First-principles data

## TaIrCu₄ in #216
LDA results
formation energy per atom: -0.15 eV/atom

## Cs₂NaAlBr₆ in #225
PBEsol+D3(BJ) results
remark: doubtful: it includes the strain energy of another functional's geometry
formation energy per atom: -1.79 eV/atom

## Cs₆OTeS in #156
MACE-MPA-0 (machine-learned potential) results
formation energy per atom: -0.99 eV/atom

## CdHg₃Se₄ in #121
r2SCAN+D4+SOC results
remark: doubtful: it includes the strain energy of another functional's geometry
formation energy per atom: -0.38 eV/atom

## Ni₂CuAl in #47
MS-B86bl results
formation energy per atom: -0.37 eV/atom
experiment: Ni2CuAl (alloy, Pm-3m): formation enthalpy -155.6 kJ/mol (high-temperature direct reaction calorimetry)

## BaCaH2O2At2 in Cm
r²SCAN results
formation energy per atom: -2.02 eV/atom

## Ba₄AsP in #123
MACE-MPA-0 (machine-learned potential) results
formation energy per atom: -0.82 eV/atom

## Fe₂RuAl₃ in #123
PBEsol results
formation energy per atom: -0.44 eV/atom

## Sr₂As₂O₂Te₂Se in #12
MACE-MPA-0 (machine-learned potential) results
formation energy per atom: -1.41 eV/atom

## NaMgBN₂ in #119
SevenNet-l3i5 (machine-learned potential) results
formation energy per atom: -0.74 eV/atom

## Sr₂Zn₃CdO₆ in #5
AM05 results
formation energy per atom: -1.84 eV/atom

## TiTaGe in #139
AM05 results
formation energy per atom: -0.51 eV/atom

## ScHfZnIn in P4mm
HSE06 results
remark: doubtful: it includes the strain energy of another functional's geometry
formation energy per atom: -0.30 eV/atom

## LiBeP in #166
r2SCAN+D3(BJ) results
formation energy per atom: -0.63 eV/atom

## Ta2Mo3IrAl2 in P4mm
BEEF-vdW results
formation energy per atom: -0.24 eV/atom

## IrRhIn₂ in #47
PBEsol results
formation energy per atom: -0.24 eV/atom

## MgCd₂O₃ in #71
PBEsol results
formation energy per atom: -1.60 eV/atom

## TiTaWCu in #216
PBEsol results
formation energy per atom: 0.03 eV/atom

## anatase-type SnO₂
SevenNet-l3i5 (machine-learned potential) results
formation energy per atom: -1.58 eV/atom
experiment: SnO2 (cassiterite, P42/mnm): formation enthalpy -580.8 kJ/mol (298 K)

## In₂S₃ in #12
r²SCAN results
formation energy per atom: -0.76 eV/atom
experiment: In2S3 (I41/amd): formation enthalpy -85 kcal/mol (298 K)

## HfZrRh₄ in #216
r2SCAN-L results
formation energy per atom: -0.58 eV/atom

## FrK₂TaO₄ in #121
LDA results
formation energy per atom: -2.49 eV/atom

## TaW₂ in #67
LAK results
formation energy per atom: -0.02 eV/atom

## BaPdSi₃ in #107
r2SCAN+SOC results
formation energy per atom: -0.50 eV/atom

## Zr₄SiGe₃Te₂Se₂ in #42
HSE06 results
formation energy per atom: -1.04 eV/atom

## LaAgCdSb₂ in #156
SCAN results
formation energy per atom: -0.62 eV/atom

## Zr₆ScGa₂O₃ in #12
BEEF-vdW results
formation energy per atom: -1.33 eV/atom

## Co₄Al₃Si in #123
r²SCAN results
formation energy per atom: -0.54 eV/atom

## Au₂O₃ in #43
WC results
formation energy per atom: -0.09 eV/atom
experiment: formation enthalpy -3 kcal/mol

## MoTi₃C₂Si₂ in #25
r2SCAN+SOC results
formation energy per atom: -0.29 eV/atom

## CdZnSi₂As₄ in #82
PBEsol+D3 results
formation energy per atom: -0.11 eV/atom

## K₃TeH in #221
rSCAN results
remark: doubtful: it includes the strain energy of another functional's geometry
formation energy per atom: -0.84 eV/atom